Simulation summary

| Compound | Symmetry | Functional | Atomic volume [Å^3/atom] | observed |
|---|---|---|---|---|
| KMgSbBr4Cl2 | C2 | ωB97X | 32.7 | - |
| tetragonal CsKS | No. 129 | r²SCAN | 36.0 | - |
| Zr3SSe5 | Cm | HSE06+D3 | 25.6 | - |
| monoclinic HfMoO5 | No. 15 | r²SCAN+D3(BJ) | 15.5 | - |
| Ta2W3 | R-3m | EAM (force field) | 16.6 | - |
| tetragonal TiNbAl6 | No. 123 | OFR2 | 15.4 | - |
| tetragonal AgHg2AlS4 | No. 121 | GGA-PBEsol | 22.9 | - |
| Ni | Fm-3m | GGA-PBEsol | 10.4 | volume 10.94 Å³/atom (293 K, diffraction) |
| orthorhombic AgPdPb8 | No. 21 | r²SCAN | 28.5 | - |
| Al2InGaN4 | I-4 | MACE-MPA-0 (machine-learned potential) | 12.0 | - |
| HfTe | P-6m2 | r²SCAN+rVV10+SOC | 23.1 | - |
| orthorhombic Ni4Zn3Ge | No. 69 | GGA-PBEsol | 11.7 | - |